{"formula": "kesterite-type Cu2GeTe4Zn", "case": "Al_Zn center, 1/5 substitution", "xc": "r2SCAN", "remark": "doubtful", "energy of substitution [eV]": 0.1}
{"formula": "niccolite (nickel arsenide)", "case": "V_Ni^0 center, 32-atom simulation cell", "xc": "r2SCAN", "mean radial displacement of the defect's first coordination shell (positive outward) [Å]": -0.037, "maximum host-atom displacement Δr_max [Å]": 0.130}
{"formula": "Ga2Th", "sg": "I4_1/amd, No. 141", "case": "biaxially strained by +1.6% in the (001) plane", "xc": "LDA", "calculated HOMO-LUMO gap [eV]": 0.000}
{"formula": "alumina (Al2O3)", "sg": "R-3, No. 148", "case": "P_O center, 1/24 substitution", "xc": "PBEsol", "total magnetic moment per cell [μ_B]": 1, "largest local spin magnetic moment μ_spin [μ_B]": 0.320}
{"formula": "Ca2IN", "sg": "R-3m, No. 166", "xc": "r2SCAN", "remark": "doubtful: it includes the strain energy of another functional's geometry", "enthalpy of formation [eV/atom]": -1.4}
{"formula": "TiPbS2Se2", "sg": "P3m1", "xc": "LDA", "electronic density of states near the Fermi level (within about 0.4 eV) [states/eV per atom]": 0.438}
{"formula": "L10 NiZn", "xc": "PET-MAD-S 1.6 (machine-learned potential)", "cell volume per atom [Å³/atom]": 11, "measured": "volume = 12.19 Å³/atom (diffraction)"}
{"formula": "GaMg2Ni3", "sg": "R-3m, No. 166", "case": "Ga_Ni^0 center, 24-atom simulation cell", "xc": "PBEsol", "electronic density of states near the Fermi level (within about 0.4 eV) [states/eV per atom]": 0.486}
{"formula": "wurtzite beryllium telluride", "sg": "P6_3mc, No. 186", "case": "Bi_Te center, 1/18 substitution", "xc": "RPBE", "remark": "doubtful: it includes the strain energy of another functional's geometry", "energy of substitution [eV]": 2.4}
{"formula": "monoclinic tricobalt tetraselenide", "case": "(001) surface, d_slab = 10.6 Å", "xc": "PBEsol", "net magnetic moment μ [μB per atom]": 0.0}
{"formula": "CoNiSi2", "sg": "Pmn2_1, No. 31", "case": "at a (100) biaxial strain of -1.5%, indices referred to the ordered structure's axes", "xc": "r2SCAN", "electronic density of states near the Fermi level (within about 0.4 eV) [states/eV per atom]": 0.275}
{"formula": "MoSe4W", "sg": "Pmmn, No. 59", "case": "W_Mo^0 center, 24-atom simulation cell", "xc": "r2SCAN+D3(BJ)", "mean radial displacement of the defect's first coordination shell (positive outward) [Å]": 0.000, "maximum host-atom displacement Δr_max [Å]": 0.007}